Calculated properties

Gd2AsO2 (space group No. 139); DFT-PBEsol; elastic constant C13: 36.01 GPa; elastic constant C33: 131.0 GPa; elastic constant C44: 15.87 GPa; highest spin moment of any atom: 6.829 μ_B; Poisson's ratio νH in the Hill approximation: 0.316; polycrystalline longitudinal sound velocity: 3.958 km s⁻¹
IF3 (space group Cmc21); rVV10; calculated bandgap energy: 1.56 eV
magnesium aluminum telluride (MgAl2Te4) (space group No. 125); DFT-r2SCAN; effective mass of electrons: 0.14 mₑ
Pt-Rh compound Pt3Rh (space group No. 221); optB86b-vdW; V/N: 15.0 Å^3/atom
bismuth phosphate (BiPO4) (space group No. 63); DFT-HSE06; length of lattice vector a: 6.994 Å; unit-cell parameter b: 6.426 Å; cell length c: 7.222 Å; ρ: 6.220 g/cm^3; mean nearest-neighbour distance: 1.670 Å [experiment: BiPO4 (P21/m): density 6.323 g/cm³]
titanium tantalum tin selenide (TiTaSnSe6) (space group No. 156), lattice parameters set to HfTaSnSe6 values; HSE06+D3(BJ); calculated bandgap energy: 0.00 eV
AlB2-type niobium diboride, (10-10)-plane biaxial strain: -1.6%; PBEsol+SOC; density of states N(E) averaged over approximately EF ± 0.2 eV: 0.314 states/eV per atom; avg. Fermi velocity vF: 8.567 10⁵ m/s; strain energy: 10.00 meV atom⁻¹; half-trace of the in-plane stress tensor (compression negative): -11.31 GPa
TlAlNP (space group No. 26); DFT-r2SCAN; E_f: -0.29 eV/atom
Ta2CO (space group No. 164); DFT-PBEsol; V/N: 11.1 Å^3/atom
lithium peroxide (LiO) (space group No. 12); PET-OMat-S+D3(BJ) (machine-learned potential); V/N: 8.7 Å^3/atom [experiment: LiO (P63/mmc): volume 8.47 Å³/atom (diffraction)]
titanium vanadium silicide (Ti2VSi3) (space group No. 38); DFT-r2SCAN; length of lattice vector a: 3.561 Å; unit-cell parameter b: 3.745 Å; cell length c: 12.46 Å; ρ: 4.614 g/cm^3; mean nearest-neighbour distance: 2.589 Å; shortest Ti–X distance (X in the first shell): 2.584 Å
HfMo2SiC4 (space group P3m1), on the lattice of TiMo2SiC4; DFT-PBEsol; density of states N(E) averaged over approximately EF ± 0.2 eV: 0.215 states/eV per atom